{"formula": "BiRuO3", "sg": "R3c", "case": "Pb substituting for Bi, 1 in 6", "xc": "PBE", "density of states within about 0.4 eV of the Fermi level [states/eV per atom]": 0.675}
{"formula": "antifluorite Mg₂Sn", "sg": "Fm3̄m, #225", "case": "(111)-oriented surface, 11.7-Å-thick slab", "xc": "r2SCAN", "electron affinity [eV]": 2.97}
{"formula": "GaSe", "sg": "P-6m2", "case": "sheet, 1 layer", "xc": "HSE06@PBE", "ionization energy [eV]": 6.33, "experimental value": "GaSe (P-6m2): ionisation energy 5.4 eV (ultraviolet photoemission in ultrahigh vacuum)"}
{"formula": "rock-salt RbH", "sg": "Fm-3m", "xc": "PBE", "volume [Å³ per atom]": 27.4, "experimental value": "volume 27.35 Å³/atom (298 K, diffraction)"}
{"formula": "pyrite-type AuSb₂", "case": "(001)-oriented surface, 6.7-Å-thick slab", "xc": "PBEsol", "density of states within about 0.2 eV of the Fermi level [states/eV per atom]": 0.622}
{"formula": "triclinic ordered NbAs₀.₅P₀.₅", "sg": "P1, #1", "case": "Ti replacing Nb (Ti_Nb) (site 2 of 4), substitution level 1/12", "xc": "LDA", "remark": "doubtful: it includes the strain energy of another functional's geometry", "substitution energy [eV]": -0.07}
{"formula": "δ-Al₃Ni₂", "xc": "PBE", "lattice constant a [Å]": 4.042, "lattice constant c [Å]": 4.906, "experimental value": "a = 4.036, c = 4.9 Å"}
{"formula": "Al₃GaIn₂Se₆", "case": "two-dimensional crystal", "xc": "PBE+D3(BJ)", "remark": "doubtful", "electron affinity [eV]": 3.44}
{"formula": "tetragonal Ge₂W", "sg": "I4/mmm, #139", "case": "(001)-oriented surface, 4.1-Å-thick slab", "xc": "PBE", "work function [eV]": 4.43}
{"formula": "TaNbVN3", "sg": "P3m1", "xc": "PBEsol", "density of states within about 0.4 eV of the Fermi level [states/eV per atom]": 0.148}
{"formula": "clausthalite (PbSe)", "case": "Cl replacing Se (Cl_Se), substitution level 1/16", "xc": "MACE-MPA-0 (machine-learned potential)", "substitution energy [eV]": -0.69}
{"formula": "monoclinic C₄Nb₂TaTi", "sg": "P2/m, #10", "case": "neutral Nb antisite on the Ta site (Nb_Ta), 32-atom supercell", "xc": "PBEsol", "density of states within about 0.4 eV of the Fermi level [states/eV per atom]": 0.338}
{"formula": "WMo2Si6", "sg": "C222", "case": "(001) surface, 6.6 Å film", "xc": "MS2", "work function [eV]": 4.28}
{"formula": "monoclinic Ge₂Si", "sg": "C2/m, #12", "case": "Mn replacing Si (Mn_Si) (next to 4 Ge), 12.5% Mn-doped", "xc": "PBE", "calculated gap between filled and empty levels [eV]": 0.000}
{"formula": "trigonal Ni₂PS₆Sb", "sg": "P31m, #157", "case": "neutral Sb antisite on the Ni site (Sb_Ni), 30-atom supercell", "xc": "rev-vdW-DF2", "largest spin moment on one atom [μB]": 0.480}
{"formula": "tetragonal GeSc₂Te₄", "sg": "I4̄m2, #119", "xc": "PBE", "lattice constant a [Å]": 5.910, "lattice constant c [Å]": 11.70, "density [g/cm³]": 5.467, "mean distance to the nearest neighbour [Å]": 2.910, "shortest distance between two atoms [Å]": 2.883}